Computed values

When Pt2GeSi [P21/m] is calculated with optB88-vdW, the density of states within about 0.2 eV of the Fermi level is 0.266 states/eV per atom.

We ran DFT (PBEsol) on Pd2Lu2Si [P4/mbm] and found that its formation energy is -0.8 eV per atom.

When Ni4TaTi [F-43m] is calculated with DFT (PBE), the density is 10.05 g/cm³, the mean distance to the nearest neighbour is 2.518 Å, the lattice constant a is 6.741 Å and the mean distance from the Ni site to its 6 nearest neighbours is 2.383 Å.

When Cu4KSe3 [P4/mmm] is calculated with DFT (PBEsol), the density of states within about 0.2 eV of the Fermi level is 0.365 states/eV per atom.

When Ti4Si3Ge [P2/m] is calculated with DFT (PBE), the density of states within about 0.2 eV of the Fermi level is 0.544 states/eV per atom.

When Ta2HfCoO8 [P2] is calculated with PBE+U, the lattice constant a is 4.792 Å, the lattice constant b is 5.781 Å, the lattice constant c is 5.148 Å and the β of the conventional cell is 90.80 °.

When SnGaB2 [R-3m] (at 7.5 GPa) is calculated with SevenNet-l3i5 (machine-learned potential), the volume is 13 Å³ per atom.

We ran DFT (PBE) on CuAgO [F-43m] and found that its lowest optical phonon at the zone centre (negative if imaginary) is -243.4 cm⁻¹.

We ran PET-OMat-S (machine-learned potential) on Ba3SeTe2 [P-6m2] (P-6m2 order with 38% unlike pairs) and found that its volume is 42 Å³ per atom.

When W2S3Se [Cm] (at 4 GPa) is calculated with GFN1-xTB (tight binding), the volume is 16 Å³ per atom.

When ZnCdSSe [P3m1] (-2.25% biaxial strain in the (0001) plane) is calculated with DFT (LDA) (remark: without LO-TO splitting), the highest zone-center phonon frequency is 297 cm⁻¹.

We ran DFT (r2SCAN) on Ta3Ga2 [P4/mbm] and found that its density of states within about 0.2 eV of the Fermi level is 0.298 states/eV per atom.

When Hg6S5Se [P-4m2] (on the lattice of Cd6S5Se) is calculated with Stillinger-Weber (force field), the shear modulus (Hill average) is 23.19 GPa, the Young's modulus (Hill average) is 62.46 GPa, the elastic constant C11 is 101.8 GPa, the elastic constant C12 is 45.53 GPa, the elastic constant C13 is 56.21 GPa and the elastic constant C33 is 90.85 GPa.

We ran rSCAN on Hf2SrBa3O8 [Amm2] (remark: doubtful: it includes the strain energy of another functional's geometry) and found that its formation energy is -3.4 eV per atom.

We ran DFT (PBE) on BiNiCa [Pnma] and found that its net magnetic moment is 0.0 μB per atom.

We ran DFT (PBEsol) on Cu2HfSrSb4 [P4mm] (at 2 GPa) and found that its calculated band gap is 0.0 eV.

We ran DFT (PBEsol) on MoYSi [P4/nmm] (on the lattice of YMnSi) and found that its mean distance to the nearest neighbour is 2.668 Å and its mean distance from the Mo site to its 4 nearest neighbours is 2.572 Å.

We ran DFT (r2SCAN) on NaBaP6 [Cm] and found that its shortest distance from Ba to its first shell of neighbours is 3.174 Å and its longest distance from Ba to its first shell of neighbours is 4.157 Å.

When Co4GdP12 [Im-3] is calculated with PBE+U, the net magnetic moment is 0.5 μB per atom.

We ran DFT (LDA) on ReWS2Se2 [P3m1] and found that its density of states within about 0.2 eV of the Fermi level is 0.499 states/eV per atom.

We ran rigid-ion Morse (force field) on θ-alumina and found that its lowest optical phonon at the zone centre (negative if imaginary) is 179.8 cm⁻¹.

We ran DFT (PBEsol) on a sheet of bismuth sulfide (+1% biaxial strain in its plane) and found that its mean electron effective mass is 0.14 electron masses.

We ran DFT (PBEsol) on FeWSn2 [P21] (+2.4% biaxial strain in the (010) plane, other dimensions held) and found that its net magnetic moment is 0.5 μB per atom.

When Cu4Ag2Ni [I4mm] (at 16 GPa) is calculated with PET-OMat-S (machine-learned potential), the volume is 12 Å³ per atom.

We ran PET-OMat-S (machine-learned potential) on AuPtMnCo2Al5 [Pm] and found that its lowest optical phonon at the zone centre (negative if imaginary) is 60.91 cm⁻¹.

When PdZrCu2 [P4/mmm] is calculated with DFT (PBEsol), the density of states within about 0.2 eV of the Fermi level is 0.800 states/eV per atom and the mean Fermi velocity is 3.558 10⁵ m/s.

We ran DFT (PBEsol) on WMo2 [P-3m1] (+3% uniaxial strain along [0001], other dimensions held) (remark: without LO-TO splitting) and found that its highest zone-center phonon frequency is 232 cm⁻¹.

When WNbS4 [P-6m2] is calculated with GFN1-xTB (tight binding), the density of states within about 0.2 eV of the Fermi level is 0.740 states/eV per atom, the shear modulus (Hill average) is 21.63 GPa, the Young's modulus (Hill average) is 57.60 GPa, the elastic constant C11 is 153.8 GPa, the elastic constant C12 is 41.02 GPa and the elastic constant C13 is 14.27 GPa.

We ran PW91 on GdBi2O4Br [P4/mmm] and found that its largest spin moment on one atom is 6.920 μB.

We ran DFT (PBEsol) on calcium nitride hydride [P-3m1] and found that its volume is 16 Å³ per atom. Experiment gives Ca2NH (Fd-3m) a volume of 16.28 Å³/atom (293 K, diffraction).

When Fe3InO6 [R3] is calculated with PW91+U, the net magnetic moment is 0.5 μB per atom.

We ran SevenNet-l3i5 (machine-learned potential) on CrCdSi [C2] and found that its formation energy is 0.2 eV per atom.